Computed values

Q: What does MS-PBEl give for L21 Co2MnGa (+3% uniaxial strain along [111])?
A: The D(E) averaged from about 0.2 eV below to about 0.2 eV above E_F is 0.603 states/eV per atom, the mean carrier speed at the Fermi energy is 2.258 10⁵ m/s, the spin polarization P close to the Fermi level is 50.86 %, the maximum site-projected spin moment is 2.840 Bohr magnetons, the elastic strain energy is 10.42 meV per atom and the axial stress under uniaxial loading (tensile positive) is 9.687 GPa.
In experiments on unstrained Co2MnGa (L21, Fm-3m), the ordered moment is 3 μB (for Mn).

Q: What does HSE03 give for Ti2CuAg3 (No. 187) (-0.75% biaxial strain in the (11-20) plane)?
A: The D(E) averaged from about 0.2 eV below to about 0.2 eV above E_F is 0.629 states/eV per atom, the elastic strain energy is 1.211 meV per atom and the avg. in-plane stress (+ = tension) is -1.720 GPa.

Task: estimate the HSE12 result for SrCaMg4Ga2Sn2 (No. 38).
Answer: D(E) averaged from about 0.2 eV below to about 0.2 eV above E_F 0.219 states/eV per atom

Q: What does optB88-vdW give for Nb2MoZn (P4/mmm) (-0.75% uniaxial strain along [110])?
A: The D(E) averaged from about 0.2 eV below to about 0.2 eV above E_F is 0.559 states/eV per atom, the elastic strain energy is 0.420 meV per atom and the axial stress under uniaxial loading (tensile positive) is -1.453 GPa.

Task: estimate the SCAN result for L12 TiPt3 (Pm-3m) (on the lattice of HfPt3).
Answer: D(E) averaged from about 0.2 eV below to about 0.2 eV above E_F 0.395 states/eV per atom and mean carrier speed at the Fermi energy 2.676 10⁵ m/s

Q: What does WC give for VW3CN3 (No. 187)?
A: The D(E) averaged from about 0.2 eV below to about 0.2 eV above E_F is 0.435 states/eV per atom.

Task: estimate the r2SCAN meta-GGA result for Cd4SnSe5 (I4/mmm) (+1% uniaxial strain along [110]).
Answer: D(E) averaged from about 0.2 eV below to about 0.2 eV above E_F 0.132 states/eV per atom, elastic strain energy 0.589 meV per atom and axial stress under uniaxial loading (tensile positive) 0.849 GPa

Task: estimate the r2SCAN meta-GGA result for Nb2W2MoC5 (P3m1).
Answer: D(E) averaged from about 0.2 eV below to about 0.2 eV above E_F 0.407 states/eV per atom

Task: estimate the SCAN result for Hf2ZrCN (No. 160).
Answer: D(E) averaged from about 0.2 eV below to about 0.2 eV above E_F 0.622 states/eV per atom

Task: estimate the r2SCAN meta-GGA result for Ti2ZnN MAX phase (+2% biaxial strain in the (0001) plane, other dimensions held).
Answer: D(E) averaged from about 0.2 eV below to about 0.2 eV above E_F 0.443 states/eV per atom, elastic strain energy 12.31 meV per atom and avg. in-plane stress (+ = tension) 7.411 GPa

Task: estimate the r²SCAN+SOC result for MgRh5 (No. 155).
Answer: D(E) averaged from about 0.2 eV below to about 0.2 eV above E_F 1.378 states/eV per atom

Task: estimate the optPBE-vdW result for Ti3Rh (No. 63).
Answer: D(E) averaged from about 0.2 eV below to about 0.2 eV above E_F 1.060 states/eV per atom

Q: What does r2SCAN meta-GGA give for Mg2CoZn2Hg (No. 12) (on the lattice of Mg2CoZn2Cu)?
A: The D(E) averaged from about 0.2 eV below to about 0.2 eV above E_F is 0.423 states/eV per atom.

Q: What does mBEEF give for CMo2 (No. 164) (+1.5% biaxial strain in the (10-10) plane)?
A: The D(E) averaged from about 0.2 eV below to about 0.2 eV above E_F is 0.474 states/eV per atom, the mean carrier speed at the Fermi energy is 6.394 10⁵ m/s, the elastic strain energy is 9.241 meV per atom and the avg. in-plane stress (+ = tension) is 8.103 GPa.

Q: What does r²SCAN-L give for AuAg (No. 59)?
A: The D(E) averaged from about 0.2 eV below to about 0.2 eV above E_F is 0.315 states/eV per atom.

Task: estimate the DFT-LDA result for hcp Fe (P63/mmc).
Answer: D(E) averaged from about 0.2 eV below to about 0.2 eV above E_F 1.146 states/eV per atom, mean carrier speed at the Fermi energy 3.809 10⁵ m/s, G_VRH 212.3 GPa, Young's modulus (Voigt–Reuss–Hill average) 530.0 GPa, elastic modulus C11 634.1 GPa and elastic modulus C12 214.5 GPa
Experimentally, Fe (Im-3m) has a shear modulus of 82 GPa (polycrystal, electrolytic) and a Young's modulus of 212 GPa (polycrystal, 293 K, flexural resonance).